- TiSiO4 (space group P2), -3.6% uniaxial strain along [010], other dimensions held: GGA-PBEsol (remark: doubtful) electron effective mass 1.78 m₀
- α-Zr (space group P63/mmc): GGA-PBEsol DOS within ~0.2 eV of E_F 1.011 states/eV per atom
- ZrGe2SiO8 (space group Immm): PET-MAD-S 1.6 (machine-learned potential) atomic volume 9.9 A^3/atom
- FeAlO3 (space group R32), at a pressure of 2 GPa: HSE03 calculated band gap 3.63 eV
- cubic rubidium calcium fluoride: r²SCAN (remark: doubtful: two programs disagree under PBEsol) low-frequency dielectric constant 13.2
- RuNi3Si8 (space group P4/mmm): MACE-MPA-0 (machine-learned potential) atomic volume 13.9 A^3/atom
- NbW2 (space group I4/mmm), (001) in-plane biaxial strain of +0.8%: GGA-PBE relative change in the (001) interplanar spacing -0.657 %
- hcp Ru (space group P63/mmc), +2.25% biaxial strain in the (0001) plane: EAM (force field) lowest Γ-point phonon frequency excluding acoustic modes (imaginary reported as negative) 194.4 cm-1
- Zn2In2S5 (space group P-3m1): HSE calculated lowest direct bandgap 1.279 eV [measured: Zn2In2S5 (IIIa, R3m): band gap 2.7 eV (300 K, direct, E perpendicular to c, absorption)]
- HfTaNbN3 (space group Imm2), at a pressure of 4 GPa: optB88-vdW DOS within ~0.2 eV of E_F 0.330 states/eV per atom
- wurtzite GaP (space group P63mc): GGA-PBE calculated lowest direct bandgap 1.288 eV [measured: GaP (P63mc): band gap 2.19 eV (nanostructure, film, 10 K, photoluminescence excitation)]
- silver bifluoride (space group R-3m): PET-MAD-S 1.6+D3(BJ) (machine-learned potential) elastic tensor component C11 42.42 GPa, elastic tensor component C12 42.72 GPa, elastic tensor component C13 57.92 GPa, elastic tensor component C33 94.46 GPa, elastic tensor component C44 -0.53 GPa
- Li4H3O3I (space group P2_1/m): PW91 (remark: doubtful) direction-averaged hole mass m_h (harmonic mean) 1.971 m₀
- CdMnSe2 (space group Cm), (010) in-plane biaxial strain of -0.8%: PET-OMat-S (machine-learned potential) atomic volume 27.6 A^3/atom
- Sn2S3Se (space group Cm), at a pressure of 1.5 GPa: PBE+D3(BJ) atomic volume 22.3 A^3/atom
- GaAl7N8 (space group Pm): GGA-PBE lowest Γ-point phonon frequency excluding acoustic modes (imaginary reported as negative) 140.3 cm-1, ⟨ε_∞⟩ 4.689, mean long-wavelength refractive index 2.165